First-principles data

* Ni9PtMn2 (P4/mmm): PET-OMat-S (machine-learned potential) average volume per atom 12 Å³/atom
* bcc Cs: DFT-r2SCAN electronic DOS in a window of about ±0.2 eV centered on the Fermi energy 1.169 states/eV per atom, Fermi-surface average of v_F 6.164 10⁵ m/s, VRH shear modulus G 0.66 GPa, VRH Young's modulus 1.76 GPa, single-crystal elastic constant C11 2.17 GPa, single-crystal elastic constant C12 1.68 GPa [experiment: shear modulus = 0.66 GPa (bcc), Young's modulus = 1.7 GPa (bcc, 298 K), C11 = 2.47 GPa (bcc, single crystal, 78 K), C12 = 2.06 GPa (cubic, single crystal, 78 K)]
* cubic TlI (Pm-3m): DFT-PBE electron effective mass m* 0.31 m_0
* Sn2VS3Se3 (P3m1), -3% biaxial strain in (0001), no Poisson relaxation: PBE+D3(BJ) electronic DOS in a window of about ±0.2 eV centered on the Fermi energy 0.203 states/eV per atom, spin polarization near E_F 48.00 %, maximum local spin moment 1.114 μB, elastic strain energy 20.40 meV per atom, half-trace of the in-plane stress tensor (compression negative) -5.187 GPa
* WTiO5 (Pmc2_1), (001) plane strained biaxially by -1%: DFT-PBE lattice parameter along the a axis 3.457 Å, b-axis lattice constant 5.517 Å, lattice constant c 11.96 Å, crystal density 4.538 g/cm^3, average nearest-neighbor distance 1.818 Å, smallest first-neighbour distance of tungsten 1.752 Å
* Li2AgSb (Fm-3m): DFT-PBEsol ΔH_f -0.4 eV/atom
* NbSiCSn (P3m1): PET-MAD-S 1.6 (machine-learned potential) ΔH_f 0.7 eV/atom
* fcc Cu: rev-vdW-DF2 electronic DOS in a window of about ±0.2 eV centered on the Fermi energy 0.297 states/eV per atom, Fermi-surface average of v_F 11.09 10⁵ m/s, VRH shear modulus G 52.16 GPa, VRH Young's modulus 140.0 GPa, single-crystal elastic constant C11 183.9 GPa, single-crystal elastic constant C12 129.8 GPa [experiment: shear modulus = 46 GPa (99.90% pure), Young's modulus = 120 GPa (293 K, soft), C11 = 169 GPa, C12 = 123 GPa (fcc, single crystal, 298 K)]
* C15 Laves phase Pd2Ba, (001) plane strained biaxially by +0.8%: DFT (LDA) (remark: doubtful) electronic DOS in a window of about ±0.2 eV centered on the Fermi energy 0.234 states/eV per atom
* ZrHfSe4, two-dimensional crystal, uniaxial ε = +3% along the shortest lattice translation: DFT-PBEsol CBM depth below vacuum 5.1 eV
* Sn2ZrTe6, two-dimensional crystal: DFT-PBE vacuum work function 5.4 eV
* Ru5Nb2Ta2Ti (P4/mmm), (001) plane strained biaxially by +3%: DFT-PBE electronic DOS in a window of about ±0.2 eV centered on the Fermi energy 1.274 states/eV per atom, half-trace of the in-plane stress tensor (compression negative) 5.285 GPa
* NiPd2Pr2Ge5 (Ibam): DFT-PBE ΔH_f -0.7 eV/atom
* Te (Pm-3m), -1.2% biaxial strain in the (001) plane: DFT-PBEsol calculated bandgap energy 0.0 eV [experiment: unstrained Te (trigonal): band gap = 0.33 eV (300 K, direct)]
* TaC (P3m1): DFT-PBEsol electronic DOS in a window of about ±0.4 eV centered on the Fermi energy 0.420 states/eV per atom
* Ge4SSe2Te (Pm), +2% biaxial strain in (001), no Poisson relaxation: LDA+SOC electron effective mass m* 0.22 m_0
* TiZrO4 (P2/c), +2% biaxial strain in (010), no Poisson relaxation: BLYP (remark: doubtful: it includes the strain energy of another functional's geometry) elastic strain energy -21.32 meV per atom
* LiBiHf2O6 (Fm-3m): DFT-r2SCAN average volume per atom 13 Å³/atom
* ZrSe2, two-dimensional crystal: rSCAN calculated bandgap energy 1.1 eV
* WGa3Al3O12 (R3): DFT-PBE orientationally averaged effective hole mass (harmonic average) 2.221 m_0
* WMoSe2Te2 (P3m1), at 1 GPa: PBE+D3(BJ) calculated smallest direct gap 1.224 eV
* SrC2-II: DFT-r2SCAN lowest zone-center optical phonon frequency (negative if imaginary) 62.32 cm⁻¹
* PtHfSi4 (Amm2), 4 GPa: DFT-PBE lattice parameter along the a axis 4.341 Å, b-axis lattice constant 3.486 Å, lattice constant c 11.93 Å, crystal density 8.939 g/cm^3, average nearest-neighbor distance 2.578 Å
* TaLi3As2Cl2 (Fmm2), 3 GPa: revPBE (remark: doubtful) electronic DOS in a window of about ±0.2 eV centered on the Fermi energy 0.321 states/eV per atom